Computed values

ordered Ta0.5Nb0.5P (space group No. 187) by PET-OMAD-S (machine-learned potential) => atomic volume 16 A^3/atom
hexagonal tungsten disilicide (space group No. 180) by optB88-vdW => atomic volume 14 A^3/atom; vs measured: WSi2 (I4/mmm): volume 13.48 Å³/atom (diffraction)
Be2Zn2S3Se (space group P3m1) by PBE => atomic volume 18 A^3/atom
Au2InSn2Sb (space group No. 115) by PBE => atomic volume 26 A^3/atom
FeGa3 (space group P42/mnm), +2.4% biaxial strain in the (001) plane by r2SCAN => atomic volume 16 A^3/atom; vs measured: unstrained FeGa3 (P42/mnm): volume 16.12 Å³/atom (diffraction)
zinc metasilicate (space group No. 155), +1.2% uniaxial strain along [0001] by PBE => atomic volume 9 A^3/atom; vs measured: unstrained ZnSiO3 (C2/c): volume 11.05 Å³/atom (diffraction)
InSbSe2Te (space group No. 160) by PBE+D3(BJ) => atomic volume 27 A^3/atom
PdNiGeSi (space group Pm), +3% biaxial strain in the (001) plane by PET-OMat-S (machine-learned potential) => atomic volume 15 A^3/atom
YAlN2 (space group No. 123) by rSCAN => atomic volume 12 A^3/atom
rhombohedral barium titanate, +1.6% biaxial strain in the (10-10) plane by PBE => atomic volume 14 A^3/atom; vs measured: unstrained BaTiO3 (R3m): volume 12.84 Å³/atom (diffraction)
hcp aluminum (space group No. 194) by r2SCAN => atomic volume 16 A^3/atom; vs measured: Al (Fm-3m): volume 16.41 Å³/atom (diffraction)
L12 NbZn3 (space group No. 221) by MACE-MPA-0 (machine-learned potential) => atomic volume 15 A^3/atom; vs measured: volume 15.22 Å³/atom (diffraction)
Sc2AlInN4 (space group Pmm2), -0.8% biaxial strain in the (001) plane by SevenNet-l3i5 (machine-learned potential) => atomic volume 11 A^3/atom
PtAg3 (space group Pm-3m) by SevenNet-l3i5 (machine-learned potential) => atomic volume 17 A^3/atom
In3GaSbP3 (space group R3m), -1.5% biaxial strain in the (0001) plane by r2SCAN => atomic volume 26 A^3/atom
ordered In0.5Ga0.5O (space group No. 194) by rev-vdW-DF2 => atomic volume 13 A^3/atom
LiNbO3-type lithium tantalate, +0.5% uniaxial strain along [11-20] by CHGNet 0.3.0 (machine-learned potential) => atomic volume 11 A^3/atom; vs measured: unstrained LiTaO3 (R3c): volume 10.56 Å³/atom (diffraction)
KTlI2 (space group No. 164) by PBEsol => atomic volume 42 A^3/atom
In2AlP2As (space group No. 44) by PBEsol => atomic volume 24 A^3/atom
AgPbAs (space group No. 131), at 6 GPa by SevenNet-l3i5 (machine-learned potential) => atomic volume 26 A^3/atom
PdNi (space group No. 166), -1.5% uniaxial strain along [11-20] by PBE => atomic volume 13 A^3/atom
LaTi3Si4 (space group Pm), -1.2% biaxial strain in the (010) plane by MACE-MPA-0 (machine-learned potential) => atomic volume 17 A^3/atom
Na2NiTiO4 (space group No. 10) by PBE => atomic volume 11 A^3/atom
PdHfO3 (space group No. 148), +3% uniaxial strain along [0001] by r2SCAN => atomic volume 13 A^3/atom
Hf3Cr2N5 (space group No. 166) by PBEsol => atomic volume 10 A^3/atom
VGe2Sb (space group No. 160) by r2SCAN => atomic volume 20 A^3/atom
strontium oxide (space group No. 194), started as P63/mmc by MACE-MPA-0 (machine-learned potential) => atomic volume 17 A^3/atom; vs measured: SrO (Fm-3m): volume 14.99 Å³/atom (diffraction)
Pb2PH (space group No. 156) by vdW-DF-cx => atomic volume 24 A^3/atom
Co2GeSi (space group P21), -0.8% biaxial strain in the (100) plane by PBE => atomic volume 12 A^3/atom
wurtzite cadmium selenide, at 6 GPa by bond-order (force field) => atomic volume 25 A^3/atom; vs measured: CdSe (P63mc) at ambient pressure: volume 28.05 Å³/atom (diffraction)
LiInO2 (space group I41/amd), -1.2% biaxial strain in the (001) plane by PET-OMAD-S (machine-learned potential) => atomic volume 11 A^3/atom
ScCu4Al8 (space group No. 139) by PBE => atomic volume 15 A^3/atom